Fe₄CoNi₅ (space group P4/mmm, #123) was studied in PET-OMat-S (machine-learned potential), where its stiffness matrix element C44 equals 122.3 GPa, its Poisson's ratio from the Hill-averaged bulk and shear moduli equals 0.288, its longitudinal wave velocity of the polycrystalline aggregate equals 5.790 km s⁻¹, its polycrystalline transverse sound velocity equals 3.157 km s⁻¹ and its θ_D^el equals 469.7 K.
B₃AlP₄ (space group P4̄m2, #115) was studied in GFN1-xTB (tight binding), where its stiffness matrix element C44 equals 87.26 GPa, its Poisson's ratio from the Hill-averaged bulk and shear moduli equals 0.235, its calculated Vickers hardness (empirical relation) equals 12.40 GPa, its longitudinal wave velocity of the polycrystalline aggregate equals 9.382 km s⁻¹, its polycrystalline transverse sound velocity equals 5.524 km s⁻¹ and its θ_D^el equals 753.8 K.
Within PBE, LaIn₂Sn (space group P4/mmm, #123) (same cell size and shape as LaSnPb₂) is found to have a stiffness matrix element C44 of 22.06 GPa, a Poisson's ratio from the Hill-averaged bulk and shear moduli of 0.289, a longitudinal wave velocity of the polycrystalline aggregate of 2.950 km s⁻¹, a polycrystalline transverse sound velocity of 1.606 km s⁻¹ and a θ_D^el of 171.8 K.
Al₃PAsSb (space group P3m1, #156) was studied in PET-MAD-S 1.6 (machine-learned potential), where its stiffness matrix element C44 equals 32.96 GPa, its Poisson's ratio from the Hill-averaged bulk and shear moduli equals 0.265, its calculated Vickers hardness (empirical relation) equals 5.415 GPa, its longitudinal wave velocity of the polycrystalline aggregate equals 5.629 km s⁻¹, its polycrystalline transverse sound velocity equals 3.185 km s⁻¹ and its θ_D^el equals 364.8 K.
Within SevenNet-l3i5 (machine-learned potential), ordered ZnSe₀.₂₅Te₀.₇₅ (space group P3m1, #156) is found to have a stiffness matrix element C44 of 17.03 GPa, a Poisson's ratio from the Hill-averaged bulk and shear moduli of 0.318, a longitudinal wave velocity of the polycrystalline aggregate of 3.676 km s⁻¹, a polycrystalline transverse sound velocity of 1.901 km s⁻¹ and a θ_D^el of 208.2 K.
InGaN2 (space group P-4m2) was studied in MACE-MPA-0 (machine-learned potential), where its stiffness matrix element C44 equals 78.93 GPa, its Poisson's ratio from the Hill-averaged bulk and shear moduli equals 0.292, its calculated Vickers hardness (empirical relation) equals 8.812 GPa, its longitudinal wave velocity of the polycrystalline aggregate equals 5.566 km s⁻¹, its polycrystalline transverse sound velocity equals 3.015 km s⁻¹ and its θ_D^el equals 418.2 K.
Within PET-MAD-S 1.6 (machine-learned potential), NbSiC₂ (space group P3m1, #156) is found to have a stiffness matrix element C44 of 74.56 GPa, a Poisson's ratio from the Hill-averaged bulk and shear moduli of 0.279, a longitudinal wave velocity of the polycrystalline aggregate of 8.272 km s⁻¹, a polycrystalline transverse sound velocity of 4.581 km s⁻¹ and a θ_D^el of 658.7 K.
Within MACE-MPA-0 (machine-learned potential), CuZnO₂ (space group P3m1, #156) is found to have a stiffness matrix element C44 of 20.03 GPa, a Poisson's ratio from the Hill-averaged bulk and shear moduli of 0.411, a longitudinal wave velocity of the polycrystalline aggregate of 5.350 km s⁻¹, a polycrystalline transverse sound velocity of 2.082 km s⁻¹ and a θ_D^el of 306.5 K.
AgCuAl₂S₄ (space group I4̄, #82) was studied in PET-MAD-S 1.6 (machine-learned potential), where its stiffness matrix element C44 equals 33.12 GPa, its Poisson's ratio from the Hill-averaged bulk and shear moduli equals 0.345, its longitudinal wave velocity of the polycrystalline aggregate equals 5.378 km s⁻¹, its polycrystalline transverse sound velocity equals 2.613 km s⁻¹ and its θ_D^el equals 323.3 K.
Fe₂Co₂Pd (space group I4mm, #107) was studied in MACE-MPA-0 (machine-learned potential) (remark: doubtful: it relaxed to a cell whose proportions differ from the given one's by over 8%), where its stiffness matrix element C44 equals 114.1 GPa.
Within LDA, platinum (space group Fm3̄m, #225) is found to have a stiffness matrix element C44 of 82.15 GPa, a Poisson's ratio from the Hill-averaged bulk and shear moduli of 0.395, a longitudinal wave velocity of the polycrystalline aggregate of 4.234 km s⁻¹, a polycrystalline transverse sound velocity of 1.768 km s⁻¹ and a θ_D^el of 243.0 K. As measured, it has a C44 of 77 GPa (extrapolated to 0 K), a Poisson's ratio of 0.39, a longitudinal speed of sound of 4.08 km/s (ultrasonic), a transverse speed of sound of 1730 m/s (293 K) and a Debye temperature of 240 K (compiled low-temperature limit).
Sc3AlO6 (space group R3) was studied in MACE-MPA-0 (machine-learned potential), where its stiffness matrix element C44 equals 90.77 GPa, its Poisson's ratio from the Hill-averaged bulk and shear moduli equals 0.284, its longitudinal wave velocity of the polycrystalline aggregate equals 8.768 km s⁻¹, its polycrystalline transverse sound velocity equals 4.817 km s⁻¹ and its θ_D^el equals 717.5 K.
Within GFN1-xTB (tight binding), Sn₄PbGe₃ (space group P3m1, #156) is found to have a stiffness matrix element C44 of 14.31 GPa.
InAlO₃ (space group R3m, #160) was studied in SevenNet-l3i5+D3(BJ) (machine-learned potential), where its stiffness matrix element C44 equals 98.81 GPa, its Poisson's ratio from the Hill-averaged bulk and shear moduli equals 0.306, its longitudinal wave velocity of the polycrystalline aggregate equals 7.194 km s⁻¹, its polycrystalline transverse sound velocity equals 3.802 km s⁻¹ and its θ_D^el equals 567.7 K.
Within PET-OMat-S (machine-learned potential), YNbC₂ (space group R3̄m, #166) is found to have a stiffness matrix element C44 of 151.5 GPa, a Poisson's ratio from the Hill-averaged bulk and shear moduli of 0.214, a longitudinal wave velocity of the polycrystalline aggregate of 7.688 km s⁻¹, a polycrystalline transverse sound velocity of 4.639 km s⁻¹ and a θ_D^el of 644.2 K.
Within PBEsol, SnN (space group Fm-3m) is found to have a stiffness matrix element C44 of 48.05 GPa, a Poisson's ratio from the Hill-averaged bulk and shear moduli of 0.353, a longitudinal wave velocity of the polycrystalline aggregate of 5.177 km s⁻¹, a polycrystalline transverse sound velocity of 2.466 km s⁻¹ and a θ_D^el of 341.5 K.
ZnCdO2 (space group P4/mmm) was studied in PBEsol, where its stiffness matrix element C44 equals 56.90 GPa, its Poisson's ratio from the Hill-averaged bulk and shear moduli equals 0.347, its longitudinal wave velocity of the polycrystalline aggregate equals 5.583 km s⁻¹, its polycrystalline transverse sound velocity equals 2.701 km s⁻¹ and its θ_D^el equals 399.2 K.
BaFeCO2 (space group P4/mmm) was studied in SevenNet-0 (machine-learned potential), where its stiffness matrix element C44 equals 36.58 GPa.
Sn₃STe₂ (space group P3̄m1, #164) was studied in PBE, where its stiffness matrix element C44 equals 41.81 GPa, its Poisson's ratio from the Hill-averaged bulk and shear moduli equals 0.246, its longitudinal wave velocity of the polycrystalline aggregate equals 3.666 km s⁻¹, its polycrystalline transverse sound velocity equals 2.126 km s⁻¹ and its θ_D^el equals 226.0 K.
Sr₂TiRuS₆ (space group I4/m, #87) was studied in MACE-MPA-0 (machine-learned potential), where its stiffness matrix element C44 equals 24.64 GPa, its Poisson's ratio from the Hill-averaged bulk and shear moduli equals 0.338, its longitudinal wave velocity of the polycrystalline aggregate equals 5.472 km s⁻¹, its polycrystalline transverse sound velocity equals 2.704 km s⁻¹ and its θ_D^el equals 328.7 K.
Within PET-OMat-S (machine-learned potential), La₂RuAlO₆ (space group R3̄, #148) is found to have a stiffness matrix element C44 of 69.67 GPa, a Poisson's ratio from the Hill-averaged bulk and shear moduli of 0.344, a longitudinal wave velocity of the polycrystalline aggregate of 6.166 km s⁻¹, a polycrystalline transverse sound velocity of 3.006 km s⁻¹ and a θ_D^el of 440.4 K.
Ga5P4As (space group R3m) was studied in PET-OMAD-S (machine-learned potential), where its stiffness matrix element C44 equals 38.59 GPa.
Within PET-OMat-S (machine-learned potential), Hf3RuN4 (space group R-3m) is found to have a stiffness matrix element C44 of 176.5 GPa, a Poisson's ratio from the Hill-averaged bulk and shear moduli of 0.260, a longitudinal wave velocity of the polycrystalline aggregate of 6.012 km s⁻¹, a polycrystalline transverse sound velocity of 3.422 km s⁻¹ and a θ_D^el of 507.6 K.
MoSiC₂ (space group R3m, #160) was studied in PET-OMat-S (machine-learned potential), where its stiffness matrix element C44 equals 57.23 GPa, its Poisson's ratio from the Hill-averaged bulk and shear moduli equals 0.352, its longitudinal wave velocity of the polycrystalline aggregate equals 7.408 km s⁻¹, its polycrystalline transverse sound velocity equals 3.542 km s⁻¹ and its θ_D^el equals 523.4 K.